Computed values

| Compound | Symmetry | System | Functional | Remark | Result | observed |
|---|---|---|---|---|---|---|
| cubic strontium titanium trioxide | - | - | r²SCAN | - | lattice constant a 3.906 Å | a = 3.904 Å (cubic perovskite, 300 K, X-ray diffraction) |
| Co2FeSi | Fm-3m | - | AM05 | - | lattice constant a 5.539 Å | a = 5.64 Å (298 K) |
| Ba4Ge3S9Cl2 | P63 | - | B3LYP | - | volume 30.7 Å³/atom | volume = 27.96 Å³/atom (293 K, diffraction) |
| NaCl-type lithium iodide | - | - | LAK | - | formation energy -1.30 eV/atom | formation enthalpy = -271.1 kJ/mol (NaCl type, 298 K) |
| niobium triselenide (NbSe3) | P21/m | - | MS2 | - | volume 22.3 Å³/atom | volume = 21.24 Å³/atom (diffraction) |
| B2 RuAl | Pm-3m | - | r²SCAN+D4 | - | bulk modulus 227 GPa | bulk modulus = 208 GPa (polycrystal, experimental column of Table 8) |
| zircon-type yttrium orthoarsenate | - | - | PBE | - | formation energy -2.38 eV/atom | - |
| potassium triniobate (KNb3O8) | Cmcm | r²SCAN-relaxed geometry | DD-RSH-CAM with spin-orbit coupling | - | theoretical band gap 5.69 eV | band gap = 3.7 eV (powder) |
| Tl2Te3 | Cc | - | B3LYP | it relaxed far from the starting structure | formation energy -0.24 eV/atom | Tl2Te3 (C2/c): formation enthalpy = -0.187 eV per atom (at 298 K, by electromotive force measurements) |
| Ag2Nb(S2)(P2S6) | Pnma | - | r²SCAN0 | - | lattice constant a 12.427 Å; lattice constant b 26.542 Å; lattice constant c 6.792 Å | a = 12.219, b = 26.372, c = 6.752 Å (diffraction, on the paper's own axes) |
| vacancy-ordered double perovskite Cs2SnBr6 | Fm-3m | on the r2SCAN+rVV10 structure | G₀W₀@PBE | - | theoretical band gap 3.31 eV | - |
| barium diazide (Ba(N3)2) | P21/m | - | PBE+D3 | of the electrons alone, at long wavelengths | refractive index 1.75; birefringence 0.331 | - |
| palmierite-type tristrontium phosphate | - | - | vdW-DF-cx | - | isotropic shear modulus 50.8 GPa; isotropic Young's modulus 129 GPa; isotropic Poisson's ratio 0.274; elastic constant C11 158 GPa; elastic constant C12 62.1 GPa; elastic constant C13 54.3 GPa | - |
| gallium monoarsenide (GaAs) | - | - | r²SCAN+rVV10 | - | isotropic shear modulus 47.9 GPa; isotropic Young's modulus 118 GPa; isotropic Poisson's ratio 0.237; elastic constant C11 119 GPa; elastic constant C12 52.9 GPa; elastic constant C13 52.9 GPa | shear modulus = 46.6 GPa, Young's modulus = 119 GPa (single crystal), Poisson's ratio = 0.244 (isotropic average of measured elastic constants), C11 = 118.77 GPa (zincblende, single crystal, 298 K, adiabatic), C12 = 53.8 GPa (zinc blende, 300 K) |
| cubic Laves phase ScCo2 | - | - | rev-vdW-DF2 | - | lattice constant a 6.828 Å | a = 6.921 Å (C15 Cu2Mg type) |
| LaVI5O16 | P21/c | - | r²SCAN+rVV10 | - | theoretical least direct gap 1.45 eV | - |
| spinel ferrous chromite | - | - | revPBE+D3 | D3 may have made this false | magnetic moment 0.14 μB/atom | saturation moment per atom = 0.11 μB (spinel) |
| dipotassium magnesium dicarbonate (K2Mg(CO3)2) | R-3m | - | HSE06 | - | theoretical band gap 6.24 eV | - |
| Cu2MgSiS4 | Pmn21 | - | rev-vdW-DF2 | - | lattice constant a 7.566 Å; lattice constant b 6.420 Å; lattice constant c 6.195 Å | a = 7.563, b = 6.448, c = 6.179 Å (single crystal, single-crystal X-ray diffraction, on the paper's own axes) |
| CeOs4P12 | Im-3 | - | SCAN | - | spin moment of Ce 0.00 μB | - |
| Cd3As2 | I41/acd | - | r²SCAN | - | cohesive energy 1.97 eV per atom | - |
| WB4 | P63/mmc | - | r²SCAN+D4 | - | elastic constant C33 1032 GPa; elastic constant C44 180 GPa; elastic constant C66 234 GPa | - |
| Tl3AsS4 | Pnma | - | RPBE | it relaxed far from the starting structure | theoretical band gap 2.05 eV | band gap = 1.8 eV |
| iridium(IV) selenide (IrSe2) | Pnma | - | HSEsol | - | formation energy -0.54 eV/atom | - |